Computed values

compound	symmetry	system	theory	remark	electron affinity [eV]	expt.
ordered Hf0.5Zr0.5O2(010) surface	No. 59	7.1 Å film	PBE	-	2.10	-
PbSnTe2(110) surface	No. 123	6.4 Å film	LAK	-	3.17	-
ordered Mg0.5Zn0.5S0.75Se0.25(11-20) surface	No. 156	3.9 Å film	PBEsol	-	3.39	-
BiSb5Se3Te6	No. 8	2D sheet, 2 layers	PBE+D3(BJ)	-	4.39	-
CuGaS2	P3m1	(11-20) surface, 7.5 Å film	LDA	-	4.48	-
CaMg2Bi2(0001) surface	No. 164	22.8 Å film	PBEsol	-	3.17	-
zincite (ZnO)	-	(10-10) facet, 8.4 Å film	PW91	-	4.77	electron affinity = 4.6 eV ((10-10) face)
Mg2H2O3	No. 164	2D sheet, 2 layers	optB88-vdW	-	0.71	-
Cd2ZnS3	C2	(100) surface, 12.0 Å film	revPBE	-	4.13	-
CdMnS2(100) surface	No. 31	8.2 Å film	PBE	-	4.15	-
ordered ZnS0.75Se0.25(11-20) surface	No. 156	3.8 Å film	PBEsol	-	3.17	-
Al6As3SbP2	Cm	(010) surface, 12.1 Å film	PBE	-	4.24	-
Si5C3Ge2(100) surface	No. 5	15.3 Å film	PBEsol	-	4.34	-
InSe	No. 160	2D sheet, 2 layers	LDA	-	4.94	InSe (layered, R3m): electron affinity = 4.45 eV (few layers)
WSSe	R3m	sheet, 2 layers	LDA	doubtful	3.56	-
Si2N2O	Cmc21	(110) surface, 14.2 Å film	HSE06@PBE	-	2.52	-